First-principles data

| Crystal | Symmetry | Case | Method | Remark | Result | expt. |
|---|---|---|---|---|---|---|
| orthorhombic ScLuAl₂O₆ | #51 | under 4 GPa | PBE | - | effective mass of electrons 1.54 m_0 | - |
| orthorhombic TiSi₂O₆ | #21 | in the SnSi₂O₆ lattice | PBE | - | effective mass of electrons 2.89 m_0 | - |
| orthorhombic Sn₃SiO₈ | #71 | biaxially strained by +1.5% in the (001) plane | revPBE | - | effective mass of electrons 0.21 m_0 | - |
| InSe | Pnnm | started as P21/c | PBEsol | doubtful | calculated bandgap 0.31 eV | InSe (γ, R3m): band gap 1.25 eV (single crystal, 298 K, PL peak energy, exfoliated multilayer flake about 20 nm thick, photoluminescence) |
| orthorhombic ZrSi₂O₆ | #21 | under 4.5 GPa | LAK | doubtful | hole conductivity effective mass (directional harmonic mean) 1.774 m_0 | - |
| BaSnZr2O6 | Pmm2 | - | PBE | - | formation enthalpy -2.83 eV atom⁻¹ | - |
| cubic CuNi₂S₄ | #227 | - | WC | doubtful: it includes the strain energy of another functional's geometry | formation enthalpy -0.40 eV atom⁻¹ | - |
| fluorite-type Al₂Cu | #225 | biaxially strained by -3% in the (001) plane | PBEsol | without LO-TO splitting | highest-frequency Γ mode without LO–TO splitting 331 cm^-1 | - |
| rhombohedral Li₂AuZnCd₄ | #160 | - | PET-OMAD-S (machine-learned potential) | without LO-TO splitting | highest-frequency Γ mode without LO–TO splitting 346 cm^-1 | - |
| trigonal SnZnO₂ | #156 | - | SevenNet-l3i5 (machine-learned potential) | - | formation enthalpy -1.16 eV atom⁻¹ | - |
| monoclinic Pb₃SnTi₂O₉ | #8 | uniaxially strained by +0.5% along [010] | BLYP | doubtful: the cell may not be fully relaxed | effective mass of electrons 1.25 m_0 | - |
| trigonal Ge₂Ga₂Se₅ | #164 | - | PBE | doubtful: it includes the strain energy of another functional's geometry | formation enthalpy -0.32 eV atom⁻¹ | - |
| hexagonal Li₆PAs | #187 | - | AM05 | - | effective mass of electrons 0.29 m_0 | - |
| rocksalt HfN | - | biaxially strained by -2.4% in the (001) plane | WC | - | density of states within about 0.2 eV of the Fermi energy 0.287 states/eV per atom; ⟨v_F⟩ 11.24 10⁵ m/s | - |
| PbO | - | 2D form, biaxial in-plane strain ε = +0.5% | HSE06@PBE | - | ionization energy 5.71 eV | - |
| HfO2 | P42/nmc | at 10 GPa | PBE | - | atomic volume 10.7 Å³/atom | HfO2 (P21/c) at ambient pressure: volume 11.53 Å³/atom (diffraction) |
| LuLaTe₆ | - | 2D form, biaxial in-plane strain ε = -1.2% | PET-OMAD-S (machine-learned potential) | - | strain energy E_s 3.794 meV per atom; average in-plane stress (tensile positive) -2.247 N/m | - |
| rhombohedral Fe₃SO₆ | #146 | - | PBEsol | - | density of states within about 0.2 eV of the Fermi energy 0.713 states/eV per atom; DOS spin polarization near E_F -82.21 %; maximum local spin moment 3.605 μB | - |
| monoclinic Zn₂VAsO₇ | #12 | 0% unlike-species pairs, C2/m ordering | r2SCAN | doubtful: it includes the strain energy of another functional's geometry | relative energy E_rel (reference: Cm ordering) 11.48 meV per atom | - |
| cubic Cd₂AgZn | #225 | - | PET-OMAD-S (machine-learned potential) | - | stiffness matrix element C11 73.76 GPa; stiffness matrix element C12 83.62 GPa; stiffness matrix element C44 33.48 GPa | - |
| rocksalt ScN | #225 | - | PW91 | - | atomic volume 11.5 Å³/atom | volume 11.39 Å³/atom (diffraction) |
| Sc2GaAlN4 | R3m | - | PET-OMat-S (machine-learned potential) | - | Hill shear modulus 123.7 GPa; isotropic Young's modulus in the Voigt–Reuss–Hill (VRH) scheme 308.4 GPa; stiffness matrix element C11 404.9 GPa; stiffness matrix element C12 120.1 GPa; stiffness matrix element C13 82.58 GPa; stiffness matrix element C33 445.7 GPa | - |
| monoclinic Ag₂CuIn₃Sn₂ | #6 | - | SevenNet-0 (machine-learned potential) | doubtful: it relaxed to a cell whose proportions differ from the given one's by over 8% | lowest Γ-point phonon frequency excluding acoustic modes (imaginary reported as negative) 30.01 cm^-1 | - |
| wurtzite AlSb | - | biaxially strained by +1.2% in the (0001) plane | PBE | - | length of lattice vector a 4.447 Å; length of lattice vector c 7.195 Å; volumetric mass density 4.008 g/cm³; average nearest-neighbour interatomic distance 2.710 Å; d_min(Sb–first shell) 2.710 Å; maximum first-shell bond length around antimony 2.717 Å | unstrained AlSb (sphalerite, F-43m): density 4.218 g/cm³ |